Computed values

At the RS-DDH level, Kr (space group #223) shows a calculated min. direct gap of 11.74 eV. Experiment gives Kr (Fm-3m) a band gap of 11.6 eV (exciton series limit in absorption and reflection).
According to HSE06, LaCaNaH6 (space group #143) has a calculated min. direct gap of 4.514 eV.
According to r2SCAN, SnCdAg2Se4 (space group #121) ((110) plane strained biaxially by +1.5%) (remark: doubtful: the gap is so narrow that the bands may be crossed or inverted) has a calculated min. direct gap of 0.116 eV.
At the r2SCAN level, Ag2MgGeS4 (space group #121) shows a calculated min. direct gap of 1.312 eV.
According to r2SCAN, SnCaF6 (space group #149) (P = 8 GPa) has a calculated min. direct gap of 6.749 eV.
At the GFN1-xTB (tight binding) level, 2H-WSe2 (uniaxial [11-20] strain of -1%) shows a calculated min. direct gap of 2.028 eV. Experimentally, unstrained WSe2 (P63/mmc) has a smallest direct gap of 1.69 eV (0 K, reflectance of the A exciton).
According to Hartree-Fock, Ga3P2As (space group #119) has a calculated min. direct gap of 7.757 eV.
According to rMS-RPBEl, CaS2 (space group #140) (using the SrS2 cell parameters) has a calculated min. direct gap of 2.487 eV.
According to MN12-SX, Ga6PAs4Sb (space group #25) has a calculated min. direct gap of 1.033 eV.
According to HSE12s, IrLiCs2Cl6 (space group #225) has a calculated min. direct gap of 3.322 eV, a directional harmonic mean hole mass ⟨1/m_h*⟩⁻¹ of 2.626 mₑ, a polycrystalline shear modulus in the Voigt-Reuss-Hill approximation of 8.81 GPa, a polycrystalline Young's modulus (Hill) of 23.42 GPa, a Poisson's ratio from the Hill-averaged bulk and shear moduli of 0.329 and an aggregate compressional wave velocity V_P of 2.831 km/s.
At the HSE06 level, ordered Sc0.125Al0.875N (space group #156) shows a calculated min. direct gap of 4.291 eV.
According to PBE0-1/3, HfZr4Se10 (space group P-3m1) (+1% uniaxial strain along [11-20]) has a calculated min. direct gap of 2.857 eV.